First-principles data

antiperovskite Ca3SnO, uniaxially strained by -0.75% along [111] | hybrid DFT (HSE06) | volume per atom: 22.4 A^3/atom; vs measured: unstrained Ca3SnO (Pm-3m): volume = 22.59 Å³/atom (diffraction)
Ni3Ag2IrCu9 in Cm | hybrid DFT (HSE06) | magnetization M: 0.19 Bohr magnetons per atom